Computed values

According to r²SCAN, ordered Sc$_{0.25}$Al$_{0.75}$N (I$\bar{4}$2m) has a magnetic moment of 0.00 μB/atom.

According to GGA-PBEsol, BaAl$_4$ (I4/mmm) has a crystallographic density D$_x$ of 3.55 g/cm³, an E$_{compound}$ − E$_{competing}$ phases of -90 meV atom⁻¹ and a total density of states (TDOS) at E$_F$ of 0.26 per eV per atom. Measurements on it find a density of 3.54 g/cm³ (X-ray density).

According to r²SCAN+rVV10, the (0001) InSiSe$_3$ surface (P$\bar{3}$1m) has an ionisation energy of 6.16 eV.

According to HSE, CsNb$_3$O$_8$ (Pnma) has a theoretical energy gap of 3.98 eV.

According to r²SCAN, AlIrO$_3$ (P6$_3$/mmc) has a magnetic moment of 0.00 μB/atom.

According to r²SCAN, against HSE06's band edges, tellurium at the iodine position ($\mathrm{Te_{I}}$) in AgCuI$_2$ (I$\bar{4}$2d) has an ionization energy of the deepest defect level, measured from the nearer band edge of 0.33 eV and a dopant acceptor level above the VBM of 0.33 eV.

According to r²SCAN, Co$_2$Ni$_3$Sb (P6$_3$/m) has a B$_0$ of 109 GPa.

At the r²SCAN level, Ca4TiN4 (P-43n) (no spin) shows an average volume per atom of 14.9 Å3/atom. In the lab, Ca4TiN4 (P-1) shows a volume of 15.77 Å³/atom (diffraction).